First-principles data

InGaSeTe (space group Cm, No. 8) was studied in rev-vdW-DF2, where its atomic volume equals 28 Å^3/atom.
As measured, H2CdO2 (Cm) has a volume of 9.85 Å³/atom (diffraction). hexagonal H2CdO2 was studied in SevenNet-0+D3(BJ) (machine-learned potential), where its atomic volume equals 10 Å^3/atom.